Calculated properties

We ran r²SCAN+U on Cu3Fe4V6O24 [P1, no. 1] and found that its volume is 12.4 Å³ per atom. Measurements on Cu3Fe4V6O24 (P-1) find a volume of 12.48 Å³/atom (diffraction).